Simulation summary

Co3PdGeSi3 (R3)
functional: PBEsol
volume: 11.7 Å³ per atom

brookite titanium(IV) oxide (Pbca), under uniaxial strain of +1.6% in the [001] direction
functional: PBEsol
calculated E_g: 2.36 eV
expt.: unstrained TiO2 (brookite, Pbca): band gap 3.23 eV

scandium indium aluminum nitride ScIn2AlN4 (R3m)
functional: mBEEF
remark: doubtful
hole eff. mass (directional harmonic avg.): 0.638 m₀

LuSbO4 (Cmmm)
functional: HSE06
remark: doubtful: it includes the strain energy of another functional's geometry
formation energy: -2.42 eV per atom

calcium copper platinum nitride Ca2CuPtN (P4/mmm)
functional: HSE06
lowest ω_opt(Γ) (< 0 if imaginary): 34.03 cm-1

MnP-type nickel monosilicide (Pnma), under uniaxial strain of +2% in the [100] direction
functional: PBEsol+DMFT
long-time d-shell moment in the paramagnet (maximum over sites): 0.011 μ_B
largest instantaneous d-electron local moment: 0.974 μ_B
mass enhancement m*/m: 1.108

Cu2Al (Cmcm)
functional: PBEsol
volume: 12.2 Å³ per atom

HgCu2GeS3Te (Cm)
functional: HSE06
formation energy: -0.33 eV per atom

ZnCa2Te2S (Immm)
functional: optB88-vdW
formation energy: -1.37 eV per atom

NBrCl (P-1), biaxially strained by +1.6% in the (100) plane
functional: GW (G0W0 from HSE06)
calculated E_g: 5.04 eV

1T-HfSe2 (P-3m1)
functional: rev-vdW-DF2
calculated E_g: 0.49 eV
expt.: band gap 1.13 eV (1T octahedral layered)

H3SBr (R3m)
functional: r2SCAN+D3(BJ)
remark: doubtful: it relaxed to a cell whose proportions differ from the given one's by over 8%
volume: 15.0 Å³ per atom

Ni2TaPO7 (Cm)
functional: HSE06
remark: not the ground state
lowest ω_opt(Γ) (< 0 if imaginary): 88.03 cm-1

Sr2GeSiN4 (I-4)
functional: PET-OMAD-S+D3(BJ) (machine-learned potential)
formation energy: -1.13 eV per atom

cadmium lead selenide Cd3PbSe4 (Pmmm)
functional: AM05
formation energy: -0.46 eV per atom

intermetallic TiMnRhPb (F-43m)
functional: HSE06
lowest ω_opt(Γ) (< 0 if imaginary): 185.6 cm-1

HgRa2SeO6 (Fm-3m)
functional: PET-MAD-S 1.6 (machine-learned potential)
volume: 15.0 Å³ per atom

Ge3Si (Pmma), biaxially strained by +3% in the (010) plane
functional: PET-MAD-S 1.6 (machine-learned potential)
remark: without LO-TO splitting
ω_max(Γ): 379 cm-1

intermetallic NbRh2Cu (Fm-3m)
functional: optB86b-vdW
density of states within about 0.2 eV of the Fermi energy: 0.295 states/eV per atom
avg. Fermi velocity v_F: 4.397 10⁵ m/s

calcium lanthanum niobium oxide CaLaNb2O6 (R32)
functional: MS-PBEl
density of states within about 0.2 eV of the Fermi energy: 0.465 states/eV per atom

Ga3Al3InP4Sb3 (Cm), biaxially strained by -1.5% in the (001) plane
functional: HSE06
calculated E_g: 0.90 eV

Zr2NaAsTe2 (R-3m)
functional: BEEF-vdW
density of states within about 0.2 eV of the Fermi energy: 0.331 states/eV per atom

Ag (Fm-3m), -2% uniaxial strain along [110]
functional: WC
volume: 16.8 Å³ per atom
expt.: unstrained Ag (Fm-3m): volume 16.87 Å³/atom (diffraction)

TlAgGeH6 (P312)
functional: r²SCAN
theoretical density: 5.661 g/cc
average nearest-neighbor distance: 1.839 angstrom
unit cell dimension a: 5.078 angstrom
lattice parameter c: 5.135 angstrom
average distance from the H site to its first coordination shell: 1.718 angstrom

Ti2HfSiO8 (Imm2)
functional: MACE-MPA-0 (machine-learned potential)
formation energy: -3.14 eV per atom

inverse spinel magnesium orthostannate (Imma)
functional: SCAN0
calculated E_g: 5.54 eV

bcc gold
functional: LDA
volume: 16.8 Å³ per atom
expt.: Au (Fm-3m): volume 16.88 Å³/atom (293 K, diffraction)

lutetium silver gallium sulfide LuAg2GaS4 (I-4)
functional: MACE-MPA-0 (machine-learned potential)
formation energy: -0.84 eV per atom

Sr2AuSb (Amm2)
functional: vdW-DF3-opt2
volume: 31.3 Å³ per atom

intermetallic Nb2Ag (I4/mmm)
functional: r²SCAN
volume: 17.7 Å³ per atom

Ba4N2FI (R-3m)
functional: PBEsol
formation energy: -1.50 eV per atom

TiWSi2C4 (P3m1)
functional: SG4
remark: doubtful: the average over energy may be far from the value at the Fermi level itself, and can even change the other way
density of states within about 0.2 eV of the Fermi energy: 0.291 states/eV per atom